Relaxed structures from a DFT study of Zn on C's site in Si2CN4 (Aea2)

They can include metastable forms and reference structures, such as a clean host or a free molecule. Learned potentials proposed many of the starting structures, and made any amorphous part.

A periodic cell (C11N48Si24Zn, charge -2), relaxed in r2SCAN with forces of up to 0.31 eV/Å left:
84
Lattice="10.9346 0 0 5.4673 -6.963 -7.2743 5.4673 6.963 -7.2743" pbc="T T T"
C 16.41 -0.056 -14.319
Zn 11.419 0.185 -13.869
C 19.112 -0.079 -11.878
N 19.17 -1.282 -11.824
N 13.944 -1.155 -11.804
N 19.038 1.128 -11.841
C 13.675 0.023 -11.637
N 13.424 1.182 -11.43
Si 14.126 4.008 -9.767
Si 13.107 -4.234 -9.732
Si 7.696 -4.097 -9.658
Si 15.843 -2.881 -9.68
Si 10.427 -2.827 -9.748
N 10.995 -1.231 -9.654
Si 11.394 2.802 -9.734
Si 16.875 2.785 -9.675
Si 8.68 4.16 -9.7
C 10.955 -0.024 -9.593
N 10.918 1.179 -9.491
N 16.103 -1.228 -9.393
C 16.372 -0.05 -9.417
N 16.65 1.122 -9.379
N 11.596 -3.846 -8.965
N 14.338 -3.307 -8.953
N 8.9 -3.049 -8.959
N 15.621 3.706 -8.963
N 17.112 -3.759 -8.902
N 12.897 3.095 -8.946
N 7.451 3.227 -8.947
N 10.186 3.768 -8.94
Si 11.426 -4.196 -7.285
Si 14.151 -2.93 -7.287
Si 8.858 -2.495 -7.297
N 9.141 -0.806 -7.333
Si 13.062 2.715 -7.281
Si 7.604 2.912 -7.263
Si 10.382 4.106 -7.264
Si 15.766 4.253 -7.277
Si 6.238 -3.777 -7.166
C 8.558 0.241 -7.164
N 13.631 -1.331 -7.092
C 13.514 -0.131 -7.1
N 13.377 1.064 -7.053
N 10.987 -5.813 -7.016
N 8.009 1.295 -6.957
N 10.904 5.701 -7.016
N 15.821 5.828 -6.977
N 12.959 -3.922 -6.528
N 10.262 -3.188 -6.535
N 15.661 -3.168 -6.526
N 11.539 3.063 -6.51
N 6.092 3.209 -6.55
N 14.279 3.623 -6.522
N 8.846 3.866 -6.515
N 6.782 -5.176 -6.394
N 7.482 -2.856 -6.426
Si 7.506 -4.24 -5.05
Si 5.977 2.824 -4.898
Si 14.154 4.073 -4.885
Si 13.105 -4.231 -4.835
Si 10.337 -2.937 -4.832
Si 4.857 -2.804 -4.845
Si 11.434 2.725 -4.819
Si 8.719 4.182 -4.822
N 5.058 -1.143 -4.596
C 10.897 -0.105 -4.556
C 5.394 0.012 -4.643
N 5.71 1.174 -4.631
N 10.729 -1.298 -4.519
N 11.068 1.094 -4.53
N 11.579 -3.902 -4.1
N 6.094 -3.709 -4.089
N 8.837 -3.351 -4.147
N 3.342 -3.195 -4.097
N 12.947 3.116 -4.079
N 7.48 3.201 -4.11
N 4.727 3.708 -4.114
N 10.224 3.713 -4.082
N 8.201 -1.312 -2.346
C 8.1 -0.115 -2.311
N 7.97 1.09 -2.252
N 2.898 -1.155 -2.168
C 2.79 0.047 -2.183
N 2.702 1.25 -2.144

A periodic cell (C11N48Si24Zn), relaxed in r2SCAN with forces of up to 0.16 eV/Å left:
84
Lattice="10.9346 0 0 5.4673 -6.963 -7.2743 5.4673 6.963 -7.2743" pbc="T T T"
C 16.383 0.005 -14.31
Zn 10.895 -0.019 -13.679
N 19.514 -1.127 -11.96
C 13.666 -0.007 -11.879
C 19.147 0.023 -11.899
N 13.403 1.17 -11.875
N 13.905 -1.185 -11.825
N 18.82 1.177 -11.799
Si 7.668 -4.124 -9.714
Si 13.154 -4.144 -9.693
Si 10.416 -2.83 -9.701
Si 15.867 -2.811 -9.715
Si 11.444 2.822 -9.697
Si 16.924 2.819 -9.719
Si 8.705 4.147 -9.695
Si 14.189 4.14 -9.702
N 10.781 -1.198 -9.461
N 16.24 -1.189 -9.463
C 10.929 -0.002 -9.474
C 16.398 0.003 -9.495
N 16.555 1.196 -9.464
N 11.074 1.195 -9.435
N 17.101 -3.743 -8.959
N 8.9 -3.185 -8.955
N 7.498 3.166 -8.951
N 12.962 3.182 -8.958
N 15.692 3.741 -8.961
N 11.634 -3.789 -8.944
N 14.358 -3.159 -8.948
N 10.226 3.791 -8.949
Si 5.93 -4.068 -7.284
Si 11.464 -4.144 -7.27
Si 8.716 -2.845 -7.279
Si 14.167 -2.779 -7.279
Si 7.695 2.768 -7.287
Si 13.135 2.841 -7.282
Si 15.934 4.043 -7.285
Si 10.387 4.149 -7.275
N 13.679 -1.18 -7.054
C 8.241 -0.035 -7.07
C 13.61 0.023 -7.056
N 8.208 1.17 -7.094
N 11.074 -5.764 -7.003
N 8.284 -1.237 -6.989
N 13.529 1.224 -6.998
N 10.755 5.774 -7.007
N 15.89 -5.39 -6.944
N 5.965 5.367 -6.934
N 14.378 3.793 -6.553
N 7.488 -3.821 -6.549
N 12.981 -3.784 -6.524
N 10.237 -3.175 -6.531
N 15.721 -2.97 -6.517
N 6.14 2.938 -6.519
N 11.621 3.195 -6.532
N 8.875 3.774 -6.525
Si 7.63 -4.15 -4.864
Si 13.104 -4.141 -4.85
Si 10.369 -2.799 -4.857
Si 11.487 2.837 -4.856
Si 8.738 4.143 -4.855
Si 14.247 4.161 -4.879
Si 4.908 -2.794 -4.811
Si 6.019 2.771 -4.811
N 10.688 -1.16 -4.611
C 10.937 0.02 -4.623
N 11.186 1.199 -4.58
C 5.467 -0.011 -4.469
N 5.248 -1.192 -4.436
N 5.687 1.17 -4.42
N 6.128 -3.78 -4.1
N 11.601 -3.743 -4.108
N 3.4 -3.206 -4.094
N 8.855 -3.187 -4.112
N 7.524 3.193 -4.093
N 12.994 3.252 -4.111
N 4.797 3.757 -4.101
N 10.248 3.772 -4.108
N 2.873 -1.186 -2.203
C 2.702 0.007 -2.225
C 8.229 0 -2.19
N 2.534 1.202 -2.2
N 8.063 1.192 -2.204
N 8.391 -1.195 -2.123

A periodic cell (C11N48Si24Zn, atomic moments summing to 1.4 μB), relaxed in r2SCAN with forces of up to 0.11 eV/Å left:
84
Lattice="10.9346 0 0 5.4673 -6.963 -7.2743 5.4673 6.963 -7.2743" pbc="T T T"
C 16.384 0.006 -14.31
Zn 10.875 -0.026 -13.771
N 19.523 -1.133 -11.981
C 13.646 -0.006 -11.893
C 19.166 0.021 -11.915
N 13.387 1.173 -11.899
N 13.876 -1.187 -11.836
N 18.853 1.179 -11.814
Si 7.668 -4.117 -9.703
Si 13.166 -4.148 -9.685
Si 10.428 -2.832 -9.705
Si 15.863 -2.808 -9.72
Si 11.432 2.828 -9.703
Si 16.929 2.81 -9.725
Si 8.693 4.149 -9.687
Si 14.19 4.13 -9.695
N 10.785 -1.197 -9.468
N 16.227 -1.188 -9.481
C 10.928 0 -9.482
C 16.4 0 -9.514
N 16.573 1.188 -9.489
N 11.068 1.197 -9.447
N 8.914 -3.191 -8.954
N 12.947 3.192 -8.957
N 15.681 3.694 -8.952
N 11.645 -3.788 -8.942
N 17.11 -3.704 -8.949
N 14.364 -3.155 -8.941
N 7.493 3.158 -8.945
N 10.215 3.791 -8.947
Si 11.478 -4.145 -7.269
Si 5.926 -3.963 -7.266
Si 8.737 -2.84 -7.28
Si 14.168 -2.759 -7.274
Si 7.695 2.749 -7.28
Si 13.115 2.837 -7.283
Si 15.939 3.937 -7.27
Si 10.374 4.152 -7.274
N 15.938 -5.355 -7.059
N 13.599 -1.183 -7.079
C 8.291 -0.03 -7.084
C 13.558 0.02 -7.074
N 8.277 1.174 -7.112
N 5.921 5.337 -7.079
N 11.088 -5.765 -7.001
N 8.322 -1.232 -7
N 13.496 1.221 -7.011
N 10.744 5.777 -7.006
N 7.49 -3.783 -6.541
N 12.999 -3.793 -6.524
N 10.249 -3.181 -6.526
N 15.721 -2.879 -6.508
N 6.142 2.854 -6.508
N 11.609 3.202 -6.526
N 8.86 3.783 -6.524
N 14.376 3.757 -6.544
Si 7.625 -4.139 -4.864
Si 10.371 -2.801 -4.853
Si 11.488 2.837 -4.852
Si 8.732 4.14 -4.852
Si 14.252 4.149 -4.878
Si 13.113 -4.137 -4.849
Si 4.902 -2.758 -4.801
Si 6.026 2.739 -4.799
N 10.683 -1.16 -4.601
C 10.937 0.018 -4.618
N 11.192 1.196 -4.578
C 5.465 -0.008 -4.359
N 5.248 -1.189 -4.318
N 5.681 1.173 -4.3
N 6.115 -3.78 -4.11
N 11.606 -3.745 -4.11
N 3.395 -3.194 -4.088
N 8.857 -3.192 -4.105
N 7.53 3.18 -4.088
N 12.995 3.253 -4.103
N 4.812 3.763 -4.11
N 10.245 3.771 -4.111
N 2.845 -1.186 -2.186
C 2.679 0.007 -2.211
C 8.252 -0.002 -2.179
N 2.51 1.203 -2.184
N 8.087 1.19 -2.182
N 8.423 -1.196 -2.117

A periodic cell (C11N48Si24Zn, charge +2), relaxed in r2SCAN with forces of up to 0.31 eV/Å left:
84
Lattice="10.9346 0 0 5.4673 -6.963 -7.2743 5.4673 6.963 -7.2743" pbc="T T T"
C 16.346 0.031 -14.307
N 13.807 -1.085 -12.264
N 19.36 -1.089 -12.009
C 19.173 0.101 -11.939
C 13.71 0.051 -11.814
N 19.006 1.293 -11.825
N 13.571 1.198 -11.477
Si 7.616 -4.157 -9.799
Si 13.108 -4.09 -9.704
Si 10.338 -2.822 -9.693
Si 15.841 -2.782 -9.724
Si 11.379 2.812 -9.678
Si 16.887 2.82 -9.743
Si 8.664 4.208 -9.68
Si 14.112 4.198 -9.715
C 16.386 0.015 -9.473
N 10.586 -1.178 -9.401
N 16.281 -1.186 -9.434
C 10.787 0.013 -9.411
N 10.971 1.206 -9.356
N 16.487 1.215 -9.446
N 11.592 -3.75 -8.953
N 17.032 -3.83 -8.997
N 14.329 -3.125 -8.962
N 7.481 3.142 -8.986
N 12.914 3.19 -8.976
N 10.193 3.85 -8.975
N 15.641 3.782 -9.009
N 8.837 -3.291 -8.943
Si 15.747 4.059 -7.358
Si 5.968 -4.193 -7.337
Si 11.458 -4.116 -7.275
Si 8.713 -2.917 -7.288
Si 14.201 -2.793 -7.282
Si 7.692 2.711 -7.341
Si 13.059 2.804 -7.306
Si 10.361 4.176 -7.301
N 7.85 1.045 -7.071
N 11.098 -5.747 -7.006
N 6.882 -5.554 -6.956
N 8.065 -1.375 -6.967
N 14.013 -1.153 -6.96
C 7.976 -0.162 -7.043
C 13.711 0.015 -7.025
N 13.43 1.187 -7.029
N 10.621 5.814 -6.996
Zn 7.261 6.409 -6.89
N 11.569 3.215 -6.558
N 8.86 3.699 -6.561
N 14.289 3.785 -6.567
N 6.004 4.951 -6.618
N 7.552 -4.085 -6.474
N 12.959 -3.718 -6.53
N 15.695 -3.313 -6.521
N 10.221 -3.151 -6.534
N 6.201 3.306 -6.516
Si 4.916 -2.81 -4.854
Si 10.351 -2.746 -4.861
Si 11.404 2.889 -4.882
Si 8.694 4.165 -4.911
Si 14.165 4.222 -4.892
Si 13.106 -4.063 -4.848
C 5.509 0.012 -4.75
N 5.643 1.216 -4.778
Si 5.958 2.862 -4.808
Si 7.633 -4.197 -4.708
N 5.394 -1.189 -4.704
N 10.699 -1.118 -4.62
C 10.864 0.078 -4.635
N 11.025 1.273 -4.585
N 6.083 -3.823 -4.087
N 11.571 -3.728 -4.122
N 8.811 -3.098 -4.126
N 3.366 -3.03 -4.103
N 7.462 3.294 -4.093
N 12.905 3.313 -4.147
N 4.707 3.778 -4.093
N 10.185 3.87 -4.13
N 2.575 1.152 -2.586
C 2.673 0.003 -2.279
N 8.019 1.238 -2.256
C 8.174 0.045 -2.193
N 8.343 -1.147 -2.065
N 2.73 -1.156 -1.855

A periodic cell (C11N48Si24Zn, charge +4), relaxed in r2SCAN with forces of up to 0.24 eV/Å left:
84
Lattice="10.9346 0 0 5.4673 -6.963 -7.2743 5.4673 6.963 -7.2743" pbc="T T T"
C 16.406 0.03 -14.23
N 13.31 1.178 -12.06
N 19.391 -1.077 -12.024
C 13.618 0.016 -11.91
C 19.208 0.111 -11.938
N 13.894 -1.15 -11.777
N 19.046 1.301 -11.801
Si 7.701 -4.058 -9.763
Si 13.082 -4.177 -9.698
Si 15.831 -2.89 -9.713
Si 10.391 -2.758 -9.696
Si 16.931 2.751 -9.723
Si 11.349 2.869 -9.696
Si 14.123 4.112 -9.701
Si 8.661 4.263 -9.673
N 10.797 -1.143 -9.463
C 16.459 -0.085 -9.471
C 10.854 0.063 -9.458
N 16.217 -1.268 -9.442
N 16.7 1.097 -9.44
N 10.907 1.268 -9.389
N 17.101 -3.837 -8.966
N 7.476 3.223 -8.957
N 12.879 3.183 -8.961
N 15.628 3.624 -8.975
N 11.581 -3.769 -8.944
N 14.342 -3.267 -8.949
N 8.861 -3.1 -8.94
N 10.186 3.924 -8.95
Zn 6.826 6.297 -7.508
Si 6.044 -4.194 -7.278
Si 11.442 -4.118 -7.263
Si 14.199 -2.855 -7.289
Si 8.739 -2.732 -7.27
Si 13.009 2.75 -7.302
Si 7.705 2.857 -7.307
Si 15.671 3.961 -7.337
Si 10.373 4.207 -7.258
N 6.199 -5.885 -7.223
C 13.683 -0.04 -7.081
N 13.413 1.134 -7.08
N 13.979 -1.209 -7.025
N 8.426 -1.101 -6.963
C 8.147 0.068 -6.984
N 11.099 -5.739 -6.948
N 7.866 1.243 -6.926
N 10.771 5.8 -6.887
N 5.929 4.902 -6.582
N 12.947 -3.731 -6.511
N 7.475 -3.63 -6.514
N 15.685 -3.333 -6.516
N 10.223 -3.154 -6.514
N 11.521 3.137 -6.543
N 6.186 3.36 -6.502
N 14.232 3.726 -6.54
N 8.835 3.871 -6.524
Si 7.587 -4.103 -4.852
Si 4.891 -2.788 -4.866
N 5.549 1.242 -4.85
Si 11.439 2.817 -4.858
Si 14.164 4.23 -4.886
Si 13.12 -4.066 -4.829
Si 10.351 -2.811 -4.829
N 5.347 -1.16 -4.783
C 5.448 0.037 -4.825
Si 5.949 2.859 -4.795
Si 8.7 4.157 -4.823
C 10.948 -0.003 -4.562
N 10.664 -1.176 -4.528
N 11.249 1.167 -4.515
N 11.582 -3.774 -4.098
N 6.087 -3.74 -4.089
N 8.834 -3.211 -4.092
N 3.349 -2.993 -4.09
N 7.461 3.212 -4.089
N 12.915 3.338 -4.119
N 10.187 3.716 -4.102
N 4.714 3.799 -4.088
N 2.788 1.268 -2.48
C 8.183 -0.04 -2.172
C 2.763 0.106 -2.237
N 7.904 1.128 -2.243
N 8.478 -1.211 -2.043
N 2.651 -1.082 -1.846

A periodic cell (C11N48Si24Zn, charge -1, atomic moments summing to 0.7 μB), relaxed in r2SCAN with forces of up to 0.23 eV/Å left:
84
Lattice="10.9346 0 0 5.4673 -6.963 -7.2743 5.4673 6.963 -7.2743" pbc="T T T"
C 16.412 -0.045 -14.311
Zn 11.306 0.162 -13.87
N 19.237 -1.261 -11.882
C 19.132 -0.06 -11.894
N 13.925 -1.16 -11.835
N 19.044 1.143 -11.846
C 13.711 0.028 -11.685
N 13.505 1.2 -11.496
Si 14.121 4.023 -9.786
Si 13.112 -4.223 -9.725
Si 15.847 -2.892 -9.678
Si 10.432 -2.814 -9.737
Si 11.397 2.82 -9.727
Si 16.894 2.751 -9.698
Si 8.678 4.164 -9.695
Si 7.693 -4.108 -9.647
N 10.984 -1.217 -9.626
C 10.958 -0.009 -9.572
N 10.937 1.195 -9.482
N 16.154 -1.25 -9.403
C 16.405 -0.071 -9.425
N 16.673 1.103 -9.381
N 11.598 -3.843 -8.967
N 14.335 -3.282 -8.952
N 8.899 -3.055 -8.967
N 15.622 3.659 -8.974
N 17.099 -3.797 -8.898
N 12.905 3.117 -8.943
N 7.451 3.217 -8.946
N 10.185 3.78 -8.937
Si 11.44 -4.19 -7.285
Si 14.146 -2.889 -7.29
Si 8.866 -2.539 -7.299
N 9.054 -0.844 -7.295
Si 13.049 2.732 -7.282
Si 7.618 2.895 -7.265
Si 10.382 4.12 -7.262
Si 15.752 4.104 -7.311
N 15.825 5.786 -7.268
Si 6.172 -3.828 -7.165
N 13.618 -1.294 -7.091
C 13.527 -0.094 -7.088
C 8.497 0.215 -7.133
N 10.999 -5.804 -7.009
N 13.419 1.105 -7.029
N 10.897 5.712 -7.003
N 7.969 1.28 -6.927
N 12.973 -3.903 -6.532
N 10.281 -3.18 -6.535
N 15.658 -3.107 -6.524
N 7.515 -3.034 -6.452
N 11.543 3.08 -6.504
N 6.1 3.223 -6.539
N 14.281 3.66 -6.517
N 8.848 3.856 -6.519
N 6.579 -5.226 -6.306
Si 7.497 -4.249 -5.039
Si 5.985 2.83 -4.877
Si 14.153 4.069 -4.856
Si 13.111 -4.211 -4.844
Si 10.342 -2.925 -4.833
Si 4.859 -2.783 -4.833
Si 11.433 2.725 -4.817
Si 8.725 4.173 -4.826
N 5.08 -1.13 -4.566
C 10.914 -0.102 -4.553
C 5.389 0.031 -4.619
N 5.683 1.199 -4.611
N 10.752 -1.295 -4.508
N 11.081 1.097 -4.532
N 8.834 -3.322 -4.156
N 11.582 -3.905 -4.108
N 6.101 -3.687 -4.078
N 3.343 -3.182 -4.093
N 12.95 3.123 -4.07
N 7.485 3.204 -4.106
N 4.743 3.745 -4.119
N 10.223 3.711 -4.079
N 8.223 -1.299 -2.332
C 8.118 -0.101 -2.305
C 2.779 0.046 -2.156
N 7.996 1.104 -2.24
N 2.865 -1.158 -2.147
N 2.7 1.249 -2.094

A periodic cell (C11N48Si24Zn, charge +1, atomic moments summing to 0.7 μB), relaxed in r2SCAN with forces of up to 0.26 eV/Å left:
84
Lattice="10.9346 0 0 5.4673 -6.963 -7.2743 5.4673 6.963 -7.2743" pbc="T T T"
C 16.368 0.04 -14.314
N 13.756 -1.056 -12.249
N 19.396 -1.122 -12.029
C 19.183 0.063 -11.955
C 13.709 0.118 -11.907
N 18.984 1.249 -11.834
N 13.622 1.29 -11.658
Si 7.63 -4.119 -9.755
Si 13.117 -4.095 -9.704
Si 10.353 -2.822 -9.704
Si 15.866 -2.813 -9.691
Si 11.389 2.821 -9.712
Si 16.893 2.808 -9.741
Si 8.671 4.216 -9.7
Si 14.112 4.188 -9.711
N 10.694 -1.181 -9.501
C 10.837 0.016 -9.479
N 16.301 -1.204 -9.411
C 16.415 -0.005 -9.447
N 10.975 1.213 -9.398
N 16.532 1.197 -9.417
N 11.597 -3.759 -8.953
N 17.055 -3.845 -8.965
N 14.339 -3.145 -8.957
N 7.47 3.188 -8.986
N 12.91 3.181 -8.973
N 15.631 3.746 -9
N 10.194 3.844 -8.983
N 8.846 -3.198 -8.946
Si 6.042 -4.276 -7.274
Si 11.444 -4.103 -7.27
Si 8.714 -2.813 -7.276
Si 14.222 -2.84 -7.272
Si 7.698 2.8 -7.336
Si 13.01 2.761 -7.308
Si 15.7 3.962 -7.343
Si 10.362 4.192 -7.309
C 8.136 -0.001 -7.062
N 11.064 -5.73 -6.997
N 8.328 -1.184 -7.047
N 13.986 -1.19 -6.969
C 13.66 -0.031 -7.039
N 13.35 1.136 -7.05
N 7.927 1.189 -7.013
N 10.722 5.81 -7.02
N 6.182 -5.921 -6.929
Zn 6.96 6.321 -6.904
N 14.25 3.704 -6.552
N 8.847 3.803 -6.561
N 7.519 -3.764 -6.499
N 12.958 -3.747 -6.532
N 15.701 -3.333 -6.536
N 10.236 -3.118 -6.529
N 6.178 3.23 -6.504
N 11.532 3.19 -6.549
N 5.92 4.817 -6.522
Si 13.109 -4.096 -4.855
Si 4.914 -2.839 -4.891
Si 10.372 -2.74 -4.853
Si 11.394 2.893 -4.861
Si 8.69 4.223 -4.894
Si 14.166 4.178 -4.886
Si 7.648 -4.085 -4.822
Si 5.973 2.824 -4.789
N 5.371 -1.21 -4.735
C 5.524 -0.017 -4.73
N 5.695 1.18 -4.696
N 10.789 -1.125 -4.586
C 10.903 0.076 -4.601
N 11.024 1.276 -4.549
N 6.108 -3.792 -4.102
N 11.576 -3.754 -4.122
N 3.371 -3.068 -4.112
N 8.83 -3.049 -4.117
N 7.473 3.3 -4.092
N 12.899 3.302 -4.124
N 4.697 3.719 -4.087
N 10.187 3.888 -4.116
N 2.647 1.202 -2.471
N 8.023 1.226 -2.256
C 2.71 0.032 -2.237
C 8.179 0.034 -2.174
N 8.343 -1.158 -2.03
N 2.745 -1.153 -1.901

A periodic cell (C11N48Si24Zn, charge +3, atomic moments summing to 0.7 μB), relaxed in r2SCAN with forces of up to 0.37 eV/Å left:
84
Lattice="10.9346 0 0 5.4673 -6.963 -7.2743 5.4673 6.963 -7.2743" pbc="T T T"
C 16.339 0.042 -14.302
N 13.751 -1.098 -12.287
N 19.363 -1.075 -12.01
C 19.166 0.115 -11.941
C 13.679 0.041 -11.827
N 18.995 1.304 -11.83
N 13.551 1.189 -11.501
Si 7.61 -4.16 -9.784
Si 16.905 2.803 -9.757
Si 13.116 -4.085 -9.696
Si 10.343 -2.804 -9.687
Si 15.843 -2.782 -9.721
Si 11.376 2.824 -9.686
Si 8.66 4.21 -9.677
Si 14.107 4.211 -9.725
C 16.377 0.015 -9.471
N 10.594 -1.165 -9.393
N 16.285 -1.185 -9.434
C 10.799 0.025 -9.406
N 10.992 1.215 -9.354
N 16.464 1.218 -9.442
N 17.029 -3.833 -8.99
N 11.591 -3.748 -8.961
N 14.335 -3.122 -8.961
N 7.491 3.125 -8.983
N 12.912 3.208 -8.978
N 15.65 3.774 -9.015
N 10.19 3.861 -8.977
N 8.843 -3.296 -8.948
Si 7.74 2.679 -7.351
Si 15.694 3.982 -7.365
Si 5.962 -4.216 -7.333
Si 11.464 -4.111 -7.278
Si 8.713 -2.933 -7.289
Si 14.207 -2.791 -7.281
Si 13.04 2.796 -7.311
Si 10.361 4.191 -7.304
N 11.104 -5.74 -7.001
N 8.067 -1.389 -6.955
N 14.017 -1.15 -6.956
C 7.975 -0.18 -7.028
C 13.706 0.014 -7.023
N 7.843 1.028 -7.048
N 13.422 1.186 -7.03
N 10.59 5.829 -6.991
N 6.897 -5.573 -6.942
Zn 7.387 6.416 -6.929
N 6.075 4.889 -6.715
N 11.563 3.224 -6.559
N 8.859 3.705 -6.559
N 7.557 -4.114 -6.482
N 12.961 -3.708 -6.53
N 15.696 -3.325 -6.512
N 10.223 -3.151 -6.541
N 6.214 3.343 -6.537
N 14.269 3.781 -6.546
Si 4.912 -2.81 -4.852
Si 10.348 -2.74 -4.87
Si 11.407 2.887 -4.883
Si 8.701 4.163 -4.903
Si 14.145 4.237 -4.875
Si 13.107 -4.048 -4.849
C 5.491 0.021 -4.768
N 5.607 1.23 -4.803
Si 5.96 2.858 -4.783
Si 7.635 -4.194 -4.715
N 5.391 -1.177 -4.718
N 10.689 -1.112 -4.622
C 10.864 0.082 -4.635
N 11.035 1.274 -4.581
N 6.088 -3.816 -4.094
N 11.573 -3.709 -4.123
N 8.811 -3.099 -4.129
N 3.363 -3.014 -4.099
N 7.467 3.282 -4.097
N 12.906 3.31 -4.133
N 4.723 3.825 -4.111
N 10.193 3.869 -4.129
N 2.549 1.139 -2.537
C 2.645 -0.009 -2.239
C 8.191 0.052 -2.185
N 8.021 1.241 -2.243
N 8.377 -1.138 -2.058
N 2.694 -1.169 -1.801

A periodic cell (C11N48Si24Zn, charge -4), relaxed in r2SCAN with forces of up to 0.53 eV/Å left:
84
Lattice="10.9346 0 0 5.4673 -6.963 -7.2743 5.4673 6.963 -7.2743" pbc="T T T"
Zn 11.446 0.195 -13.87
C 19.117 -0.059 -11.854
N 19.218 -1.258 -11.789
N 19.035 1.145 -11.806
N 13.884 -1.19 -11.717
C 13.657 0 -11.607
N 13.423 1.168 -11.426
Si 14.112 4.024 -9.763
Si 13.108 -4.235 -9.732
Si 7.703 -4.111 -9.666
Si 10.444 -2.853 -9.734
Si 15.84 -2.893 -9.678
Si 11.379 2.82 -9.72
Si 16.867 2.798 -9.672
Si 8.678 4.15 -9.696
N 10.976 -1.235 -9.633
C 10.952 -0.026 -9.581
C 16.379 -0.053 -9.451
N 10.93 1.178 -9.481
N 16.153 -1.24 -9.405
N 16.618 1.128 -9.412
N 11.609 -3.858 -8.971
N 8.906 -3.076 -8.96
N 15.608 3.704 -8.95
N 17.116 -3.773 -8.905
N 14.331 -3.28 -8.948
N 12.888 3.109 -8.943
N 7.445 3.208 -8.939
N 10.168 3.761 -8.941
N 9.115 -0.822 -7.37
Si 11.402 -4.337 -7.27
Si 14.141 -2.917 -7.279
Si 8.878 -2.527 -7.297
Si 13.038 2.75 -7.274
Si 7.612 2.903 -7.253
Si 15.769 4.25 -7.269
Si 6.232 -3.78 -7.172
C 8.534 0.22 -7.178
Si 10.408 4.247 -7.245
N 13.689 -1.293 -7.074
C 13.544 -0.097 -7.097
N 13.39 1.096 -7.067
N 15.882 5.832 -6.975
N 11.036 -5.876 -6.852
N 7.98 1.267 -6.95
N 10.851 5.768 -6.868
N 6.08 3.189 -6.552
N 12.955 -3.884 -6.527
N 10.28 -3.19 -6.546
N 15.662 -3.172 -6.524
N 11.521 3.058 -6.519
N 14.277 3.643 -6.515
N 8.839 3.85 -6.518
N 6.774 -5.175 -6.387
N 7.484 -2.875 -6.423
Si 7.514 -4.264 -5.029
Si 13.077 -4.228 -4.857
Si 10.33 -2.938 -4.853
Si 5.982 2.823 -4.891
Si 14.158 4.098 -4.877
Si 4.844 -2.815 -4.838
Si 11.439 2.736 -4.838
Si 8.738 4.179 -4.839
N 5.077 -1.153 -4.598
C 10.9 -0.097 -4.561
C 5.385 0.01 -4.618
N 5.666 1.18 -4.614
N 10.664 -1.279 -4.538
N 11.14 1.09 -4.516
N 11.584 -3.842 -4.076
N 6.092 -3.709 -4.087
N 8.838 -3.357 -4.14
N 3.33 -3.206 -4.1
N 12.945 3.143 -4.078
N 7.487 3.194 -4.121
N 4.733 3.715 -4.114
N 10.216 3.671 -4.062
N 8.21 -1.301 -2.34
C 8.083 -0.104 -2.281
N 8.1 1.113 -2.298
N 2.802 -1.178 -2.21
C 2.773 0.029 -2.186
N 2.67 1.232 -2.161
C 5.526 -0.053 -0.29

A periodic cell (C11N48Si24Zn, charge -3, atomic moments summing to 0.5 μB), relaxed in r2SCAN with forces of up to 0.57 eV/Å left:
84
Lattice="10.9346 0 0 5.4673 -6.963 -7.2743 5.4673 6.963 -7.2743" pbc="T T T"
Zn 11.43 0.2 -13.877
C 19.111 -0.065 -11.867
N 19.204 -1.265 -11.804
N 19.028 1.14 -11.823
N 13.895 -1.184 -11.743
C 13.671 0.007 -11.627
N 13.441 1.175 -11.44
Si 14.119 4.011 -9.767
Si 13.106 -4.233 -9.733
Si 7.702 -4.103 -9.669
Si 15.843 -2.888 -9.68
Si 10.437 -2.844 -9.739
Si 11.386 2.811 -9.725
Si 16.87 2.795 -9.673
Si 8.68 4.154 -9.699
N 10.986 -1.235 -9.634
C 10.954 -0.027 -9.58
N 10.927 1.177 -9.482
N 16.151 -1.238 -9.409
C 16.379 -0.051 -9.443
N 16.62 1.129 -9.405
N 11.6 -3.864 -8.969
N 14.332 -3.291 -8.953
N 8.904 -3.067 -8.958
N 15.615 3.713 -8.957
N 17.114 -3.778 -8.911
N 12.892 3.105 -8.942
N 7.448 3.217 -8.942
N 10.18 3.773 -8.941
N 9.121 -0.817 -7.362
Si 11.414 -4.282 -7.274
Si 14.148 -2.922 -7.284
Si 8.867 -2.517 -7.297
Si 13.05 2.737 -7.275
Si 7.606 2.903 -7.257
Si 10.391 4.192 -7.251
Si 15.769 4.262 -7.274
Si 6.232 -3.786 -7.178
C 8.54 0.226 -7.175
N 13.678 -1.306 -7.077
C 13.535 -0.11 -7.099
N 13.38 1.084 -7.066
N 15.853 5.845 -6.978
N 11.035 -5.84 -6.858
N 7.985 1.274 -6.95
N 10.844 5.735 -6.865
N 6.081 3.199 -6.554
N 12.96 -3.899 -6.529
N 10.27 -3.193 -6.543
N 15.662 -3.179 -6.524
N 11.529 3.067 -6.519
N 14.283 3.636 -6.521
N 8.837 3.856 -6.516
N 6.781 -5.18 -6.395
N 7.478 -2.874 -6.422
Si 7.51 -4.259 -5.038
Si 5.979 2.821 -4.897
Si 14.163 4.093 -4.884
Si 13.088 -4.226 -4.849
Si 10.332 -2.934 -4.847
Si 4.85 -2.815 -4.841
Si 11.44 2.736 -4.835
Si 8.726 4.174 -4.83
N 5.084 -1.155 -4.592
C 10.899 -0.097 -4.562
C 5.389 0.009 -4.628
N 5.673 1.179 -4.612
N 10.68 -1.281 -4.535
N 11.122 1.094 -4.528
N 11.582 -3.861 -4.086
N 6.094 -3.711 -4.087
N 8.838 -3.357 -4.145
N 3.336 -3.202 -4.099
N 12.948 3.141 -4.083
N 7.482 3.189 -4.117
N 4.734 3.713 -4.115
N 10.218 3.686 -4.071
N 8.199 -1.308 -2.341
C 8.12 -0.109 -2.307
N 8.048 1.101 -2.269
N 2.843 -1.168 -2.191
C 2.773 0.038 -2.191
N 2.691 1.242 -2.159
C 5.473 -0.051 -0.094
